In the lab, Mg2Sn (Fm-3m) shows a shear modulus of 34.2 GPa (Voigt average from measured stiffnesses), a C11 of 82.4 GPa (sound velocities), a C12 of 20.8 GPa (sound velocities) and a C44 of 36.6 GPa (300 K). antifluorite Mg2Sn (Fm-3m) was studied in PBEsol (remark: doubtful: differences from other cells or methods may come from unequal k-meshes, smearings or other settings), where its shear modulus (Hill average) equals 29.04 GPa, its Young's modulus (Hill average) equals 71.49 GPa, its elastic constant C11 equals 80.77 GPa, its elastic constant C12 equals 26.04 GPa, its elastic constant C44 equals 30.21 GPa and its Poisson's ratio (Hill average) equals 0.231. Within MACE-MPA-0 (machine-learned potential), WNbMo2 (P2/m) is found to have a shear modulus (Hill average) of 110.0 GPa, a Young's modulus (Hill average) of 294.4 GPa, a Poisson's ratio (Hill average) of 0.337, a longitudinal speed of sound in a polycrystal of 6.141 km/s, a transverse speed of sound in a polycrystal of 3.042 km/s and an elastic Debye temperature of 400.4 K. ordered AlAs0.25P0.75 (P-43m) was studied in PET-OMAD-S (machine-learned potential), where its shear modulus (Hill average) equals 40.35 GPa, its Young's modulus (Hill average) equals 103.3 GPa, its highest zone-centre vibration of the computed cell equals 419.4 cm⁻¹, its energy of mixing from AlAs and AlP in the F-43m structure equals 4.045 meV/atom, its Poisson's ratio (Hill average) equals 0.281 and its Vickers hardness (empirical estimate) equals 6.093 GPa. Within PBEsol, InLaN3Sc (I4mm) is found to have a shear modulus (Hill average) of 66.24 GPa, a Young's modulus (Hill average) of 171.3 GPa, an elastic constant C11 of 280.1 GPa, an elastic constant C12 of 54.75 GPa and an elastic constant C13 of 98.80 GPa. When Al2Ca (Fd-3m) is measured, the Young's modulus is 85.5 GPa (nanoindentation) and the C11 is 97 GPa. Within PET-OMAD-S (machine-learned potential), C15 Al2Ca is found to have a shear modulus (Hill average) of 36.46 GPa, a Young's modulus (Hill average) of 89.37 GPa, an elastic constant C11 of 103.7 GPa, an elastic constant C12 of 29.60 GPa, an elastic constant C44 of 36.06 GPa and a Poisson's ratio (Hill average) of 0.226. Al3Co (P4/mmm) was studied in EAM (force field), where its shear modulus (Hill average) equals 37.82 GPa, its Young's modulus (Hill average) equals 99.10 GPa, its elastic constant C11 equals 152.0 GPa, its elastic constant C12 equals 53.95 GPa, its elastic constant C13 equals 69.57 GPa and its elastic constant C33 equals 101.9 GPa. Experimentally, unstrained O2Si (amorphous) has a Poisson's ratio of 0.167 (298 K). Experimentally, unstrained O2Si (amorphous, fused quartz) has a shear modulus of 31.2 GPa (298 K). Experimentally, unstrained O2Si (amorphous, vitreous silica) has a Young's modulus of 75 GPa. beta-cristobalite O2Si (I-42d) ((110) biaxial strain, ε = -1.5%) was studied in PBEsol, where its shear modulus (Hill average) equals 27.41 GPa, its Young's modulus (Hill average) equals 60.45 GPa, its energy relative to the unstrained cell equals 1.989 meV/atom, its mean in-plane stress, positive in tension equals -1.216 GPa and its Poisson's ratio (Hill average) equals 0.103. Be3Se4Zn (P-43m) was studied in PBEsol, where its shear modulus (Hill average) equals 44.64 GPa, its Young's modulus (Hill average) equals 112.0 GPa, its highest zone-centre vibration of the computed cell equals 556.0 cm⁻¹, its energy of mixing from ZnSe and BeSe in the F-43m structure equals 23.14 meV/atom, its Poisson's ratio (Hill average) equals 0.255 and its longitudinal speed of sound in a polycrystal equals 5.397 km/s. Within PET-OMat-S (machine-learned potential), Li2NaP (Fm-3m) is found to have a shear modulus (Hill average) of 26.56 GPa, a Young's modulus (Hill average) of 65.08 GPa, an elastic constant C11 of 69.59 GPa, an elastic constant C12 of 24.40 GPa, an elastic constant C44 of 29.59 GPa and a Poisson's ratio (Hill average) of 0.225. C3HfZr2 (I4/mmm) was studied in PET-OMAD-S (machine-learned potential), where its shear modulus (Hill average) equals 145.8 GPa, its Young's modulus (Hill average) equals 360.4 GPa, its elastic constant C11 equals 416.6 GPa, its elastic constant C12 equals 175.6 GPa, its elastic constant C13 equals 90.49 GPa and its elastic constant C33 equals 498.3 GPa. ordered Ge0.5Si0.5C (P-6m2) ([11-20], [0001] shear strain component = +1.5%) was studied in PBE+D3(BJ), where its shear modulus (Hill average) equals 53.93 GPa, its Young's modulus (Hill average) equals 134.1 GPa, its energy relative to the unstrained cell equals 0.090 meV/atom, its shear stress equals 0.133 GPa and its Poisson's ratio (Hill average) equals 0.244. ordered PbSe0.25S0.75 (Pm-3m) was studied in PBEsol, where its shear modulus (Hill average) equals 31.38 GPa, its Young's modulus (Hill average) equals 79.75 GPa, its highest zone-centre vibration of the computed cell equals 112.0 cm⁻¹, its energy of mixing from PbSe and PbS in the Fm-3m structure equals 10.27 meV/atom, its Poisson's ratio (Hill average) equals 0.271 and its longitudinal speed of sound in a polycrystal equals 3.561 km/s. ordered ZnTe0.75S0.25 (P-43m) was studied in PBEsol, where its shear modulus (Hill average) equals 25.80 GPa, its Young's modulus (Hill average) equals 67.10 GPa, its highest zone-centre vibration of the computed cell equals 260.9 cm⁻¹, its energy of mixing from ZnTe and ZnS in the F-43m structure equals 42.97 meV/atom, its Poisson's ratio (Hill average) equals 0.301 and its longitudinal speed of sound in a polycrystal equals 4.061 km/s. Measurements on Mg3Sb2 (P-3m1) at ambient pressure find a shear modulus of 15.7 GPa (resonant ultrasound spectroscopy) and a Young's modulus of 41 GPa (approximate value). Within PBEsol, anti-La2O3-type Mg3Sb2 (P = 1 GPa) is found to have a shear modulus (Hill average) of 20.34 GPa, a Young's modulus (Hill average) of 53.70 GPa, an elastic constant C11 of 81.82 GPa, an elastic constant C12 of 43.83 GPa, an elastic constant C13 of 27.14 GPa and an elastic constant C33 of 87.83 GPa. Experiment gives MgAg (Pm-3m) a C11 of 83.8 GPa (beta', single crystal, 300 K), a C12 of 59.3 GPa (beta', single crystal, 77 K) and a C44 of 47.5 GPa (at 300 K, by ultrasonic pulse-echo, on a single crystal). Within PET-OMAD-S (machine-learned potential), B2 MgAg (Pm-3m) is found to have a shear modulus (Hill average) of 27.13 GPa, a Young's modulus (Hill average) of 71.72 GPa, an elastic constant C11 of 80.29 GPa, an elastic constant C12 of 60.40 GPa, an elastic constant C44 of 51.65 GPa and a highest zone-centre vibration of the computed cell of 245.4 cm⁻¹. As measured, IK (Fm-3m) has a shear modulus of 6 GPa, a Young's modulus of 14 GPa, a C11 of 27.1 GPa (ultrasonic pulse technique), a C12 of 4.3 GPa (adiabatic), a C44 of 3.64 GPa (ultrasonic pulse technique) and a Poisson's ratio of 0.29 (isotropic average of measured elastic constants). Within PBE, IK (Fm-3m) is found to have a shear modulus (Hill average) of 5.68 GPa, a Young's modulus (Hill average) of 14.48 GPa, an elastic constant C11 of 24.33 GPa, an elastic constant C12 of 3.85 GPa, an elastic constant C44 of 3.75 GPa and a Poisson's ratio (Hill average) of 0.274.